Simulation summary

According to HSEsol, KCaAs (P6_3/mmc) has a calculated least direct gap of 1.45 eV, a density of 3.23 g/cm³ and an energy above competing phases of 92 meV/atom.

According to r2SCAN+U, SrCoGe2O6 (P6_3) has a calculated least direct gap of 3.14 eV.

At the HSE06 level, NaAuTe4 (P21/c) shows a calculated least direct gap of 0.72 eV.

At the r2SCAN+rVV10 level, C3H4Se2 (P-1) shows a calculated least direct gap of 1.23 eV.

According to PBE, Cs2SnBr6 (Fm-3m) has a calculated least direct gap of 1.46 eV.

At the HSE06 level, ThCl4 (I41/a) shows a calculated least direct gap of 5.40 eV.

According to HSE06, Li7AsF4 (I4/mmm) has a calculated least direct gap of 2.81 eV and a density of 2.59 g/cm³.

At the HSE06 level, LiAuO2 (Immm) shows a calculated least direct gap of 3.48 eV.

At the PBE level, AlN (Fm-3m) shows a calculated least direct gap of 5.38 eV. Measurements on AlN (F-43m) find a smallest direct gap of 5.93 eV (film, spectroscopic ellipsometry).

According to HSE06, SrSiAs2 (I-42d) has a calculated least direct gap of 1.58 eV.

According to HSE06, Ca3SnI8 (R-3m) has a calculated least direct gap of 2.85 eV.

According to r2SCAN+U, Li2MnCl4 (Imma) has a calculated least direct gap of 4.38 eV.

According to r2SCAN+rVV10, Cr(NH2)2 (C2/c) has a calculated least direct gap of 2.30 eV.

At the r2SCAN+U+rVV10 level, FeBr2·2H2O (Cm) shows a calculated least direct gap of 3.17 eV.

According to PBE, CsAsO3 (Pbcm) has a calculated least direct gap of 3.36 eV.

According to r2SCAN, LiTcO4 (P2_1/c) has a calculated least direct gap of 3.92 eV.